DFT results

According to HSE, KNaGdScS4 (P2_1/m, #11) has a calculated E_g^dir of 2.79 eV.

According to r2SCAN+rVV10, CuSbTe2 (P3m1) has a r2SCAN Boltzmann-transport lattice thermal conductivity κ_l along the best-conducting direction at 300 K of 1.54 W m⁻¹ K⁻¹.

At the r2SCAN+rVV10 level, CsCl-type AgCl shows an electron density-of-states effective mass of 0.23 m₀, a valence-band DOS effective mass of 5.06 m₀, a lightest principal electron mass of 0.23 m₀, an electron effective mass in the heaviest direction of 0.23 m₀, an energy separation between the CBM and the opposite-spin conduction band edge of 0.00 eV and a minimum splitting between the top two valence bands near the VBM of 0.00 eV. Experiment gives AgCl (Fm-3m) an electron mass of 0.302 m_e.

At the r²SCAN level, CsBiSc2O6 (R-3, #148) shows a formation energy of -2.48 eV atom⁻¹.

According to r²SCAN, ScMnNi2 (P4/mmm) has a magnetic moment per atom of 1.09 μB/atom.

According to r²SCAN, ordered CoFe2Te0.5Se2.5(11-23) surface (P-6m2, #187) has a surface energy σ of 0.48 J/m2.

According to r²SCAN, Si13C12N (R3, #146) has a bulk modulus K of 230 GPa.

At the r²SCAN level, ordered BeSe0.2S0.8 (I-4m2, #119) shows a volume per atom of 15.0 A^3/atom.

According to r2SCAN+rVV10, AgSi2As3(1 0 0) surface (Cmc2_1, #36) has an ionization potential (IP) of 5.21 eV.

According to r2SCAN+rVV10, ZrTa2S6 (C2/m, #12) has an rms Fermi velocity of 4.84 10⁵ m/s, a ħω_p (minimum over directions) of 1.36 eV, a resistivity–MFP product of 18.8 10⁻¹⁶ Ω m², a resistivity × electron MFP, best axis of 11.4 10⁻¹⁶ Ω m², a worst-axis ρλ product of 117.0 10⁻¹⁶ Ω m² and an intraband plasma frequency for a-axis polarisation of 3.92 eV.

According to r²SCAN, K3NaSr3Mn12Ga4As14Te2 (P-3m1, #164) has a formation energy of -0.69 eV atom⁻¹.

According to r²SCAN, AgPtRhO4(1 0 0) surface (Imma, #74) (remark: may be polar) has a surface energy σ of 1.55 J/m2.

At the r²SCAN level, the (010) surface of MgHgSb2 (P21/c) shows a surface energy σ of 0.34 J/m2.

At the r²SCAN level, Ti4P3S (P63/mmc) shows a volume per atom of 15.5 A^3/atom.

At the HSE level, CaHgSi (F-43m, #216) shows a calculated E_g^dir of 0.36 eV.

At the HSE level, Li2BaSnS4 (I-42m, #121) shows a calculated electronic band gap of 3.58 eV. As measured, Li2BaSnS4 (I-42m) has a band gap of 3.07 eV (tetragonal).